Mg6ZnGa [Fmmm, no. 69], substitutional Sn impurity at the Mg site (Sn_{Mg}) (next to 2 Ga, 8 Mg and 2 Zn), 1 in 24 | DFT-PBEsol (remark: doubtful: it relaxed to a cell whose proportions differ from the given one's by over 8%) | average DOS within approximately ±0.4 eV of the Fermi level: 0.393 states/eV per atom
BaCu8P4 [P-1, no. 2] | DFT-PBEsol (remark: doubtful: it relaxed to a cell whose proportions differ from the given one's by over 8%) | mean atomic volume: 14.8 Å3/atom [experiment: BaCu8P4 (I4/m): volume 15.49 Å³/atom (diffraction)]
CsRb3RhO4 [Cm, no. 8] | DFT-PBEsol | E_onset (α = 10 μm⁻¹): 1.792 eV | reflectance at 589 nm: 32.58 % | real part of the complex refractive index at 589 nm: 2.189 | optical constant k at λ = 589 nm: 1.678 | real part of the complex refractive index at 193 nm: 1.587 | optical constant k at λ = 193 nm: 1.293
ZrVNi [Amm2, no. 38], neutral missing Ni atom (Va_{Ni}) (next to 2 Ni, 4 V and 6 Zr), 36-atom cell | DFT-r2SCAN | average DOS within approximately ±0.4 eV of the Fermi level: 1.134 states/eV per atom
LaY2Ag3 [P4/mmm, no. 123] | DFT-r2SCAN | average DOS within approximately ±0.4 eV of the Fermi level: 0.802 states/eV per atom
Ba2CN2Br2 [C2/m, no. 12], neutral Br interstitial (Br_{i}), 28-atom cell | r2SCAN+rVV10 | M_tot per cell: 1 μB | maximum site-projected spin moment: 0.109 μB
B20 PdAl, substitutional Mn impurity at the Pd site (Mn_{Pd}), 1 in 32 | DFT-HSE06 | average DOS within approximately ±0.4 eV of the Fermi level: 0.172 states/eV per atom | degree of spin polarisation around E_F: -2.93 % | M_tot per cell: 4.651 μB | maximum site-projected spin moment: 4.326 μB
Ca3Pd4Al4 [I-42m, no. 121], neutral missing Ca atom (V_{Ca}) (site 2 of 2), 33-atom cell | DFT-r2SCAN | average DOS within approximately ±0.4 eV of the Fermi level: 0.461 states/eV per atom
ordered Cd0.75Hg0.25Se [Pm, no. 6], under -1.2% of biaxial strain in the (100) plane ({0001} on the underlying hexagonal axes) | DFT-r2SCAN | calculated largest energy gap near the Fermi level: 0.593 eV | calculated HOMO-LUMO energy gap ΔE_HL: 0.593 eV
LiCd2GaS4 [I-42m, no. 121], neutral missing Ga atom (V_{Ga}), 32-atom cell | DFT-r2SCAN | average nearest-neighbor outward relaxation at the defect site: -0.036 Å | maximum host-atom displacement Δr_max: 0.072 Å
Ca10InHg5 [Cm, no. 8], middle pair | r2SCAN+SOC | average DOS within approximately ±0.4 eV of the Fermi level: 0.805 states/eV per atom
Na2LiCoH6 [P-3m1, no. 164], neutral antisite Co on the Li sublattice (Co_{Li}), 60-atom cell, from the pure elements | DFT-r2SCAN | defect formation enthalpy ΔH_f: 1.59 eV